First-principles data

At the HSE06 level, Zn<sub>2</sub>NBr (space group P3m1, no. 156) (on the lattice of Zn2NI) shows a computed band gap of 1.21 eV. Measurements on unstrained Zn2NBr (Pna21) find a band gap of 3.28 eV.